First-principles data

Task: estimate the GGA-PBEsol result for YAgSeS (Cm).
Answer: orientationally averaged electronic relative permittivity εr,∞ 8.010 and orientationally averaged refractive index in the long-wavelength limit 2.830

Q: What does r²SCAN give for BeAg₂TiSe₄ (I4̄2m) (cell parameters taken from BeAg₂TiS₄) (remark: doubtful)?
A: The orientationally averaged electronic relative permittivity εr,∞ is 9.259 and the orientationally averaged refractive index in the long-wavelength limit is 3.043.

Task: estimate the GGA-PBEsol result for orthorhombic AgAlO₂ ((001) biaxial strain, ε = -2.4%) (remark: doubtful).
Answer: orientationally averaged electronic relative permittivity εr,∞ 4.585 and orientationally averaged refractive index in the long-wavelength limit 2.141

Q: What does GGA-PBEsol give for Ag₃TlTiS₄ (P4̄3m)?
A: The orientationally averaged electronic relative permittivity εr,∞ is 6.687, the orientationally averaged refractive index in the long-wavelength limit is 2.586 and the birefringence n∥ − n⊥ relative to the optic axis is 0.000.

Task: estimate the GGA-PBEsol result for ordered Cd₀.₆Zn₀.₄S (R3m) (remark: doubtful).
Answer: orientationally averaged electronic relative permittivity εr,∞ 6.344 and orientationally averaged refractive index in the long-wavelength limit 2.519

Task: estimate the GGA-PBEsol result for KTlCu4Nb2S8 (Pm) (-1% biaxial strain in the (100) plane).
Answer: orientationally averaged electronic relative permittivity εr,∞ 6.704 and orientationally averaged refractive index in the long-wavelength limit 2.589

Q: What does SOGGA give for SrScInSnO₆ (R3)?
A: The orientationally averaged electronic relative permittivity εr,∞ is 4.457, the orientationally averaged refractive index in the long-wavelength limit is 2.111 and the birefringence n∥ − n⊥ relative to the optic axis is -0.075.

Task: estimate the GGA-PBEsol result for NaAg₂BiBrCl₅ (P1).
Answer: orientationally averaged electronic relative permittivity εr,∞ 4.278 and orientationally averaged refractive index in the long-wavelength limit 2.068

Task: estimate the GGA-PBEsol result for LaRhF6 (R-3).
Answer: orientationally averaged electronic relative permittivity εr,∞ 2.787 and orientationally averaged refractive index in the long-wavelength limit 1.669

Measurements on unstrained KTaO3 (Pm-3m) find an electronic permittivity of 4.3 (single crystal, infrared reflectivity). Measurements on unstrained KTaO3 (cubic, Pm-3m) find a refractive index of 2.24 (single crystal, at 623 nm).
Q: What does GGA-PBEsol give for cubic perovskite KTaO₃ (applied [001]–[110] shear of +3.6%)?
A: The orientationally averaged electronic relative permittivity εr,∞ is 5.468 and the orientationally averaged refractive index in the long-wavelength limit is 2.338.

Q: What does r²SCAN give for ScInCaSe3 (Cmcm)?
A: The orientationally averaged electronic relative permittivity εr,∞ is 7.872 and the orientationally averaged refractive index in the long-wavelength limit is 2.806.

Q: What does GGA-PBEsol give for Cs₂Rb₂Li₂BiSb (Pm) (remark: doubtful)?
A: The orientationally averaged electronic relative permittivity εr,∞ is 7.032 and the orientationally averaged refractive index in the long-wavelength limit is 2.652.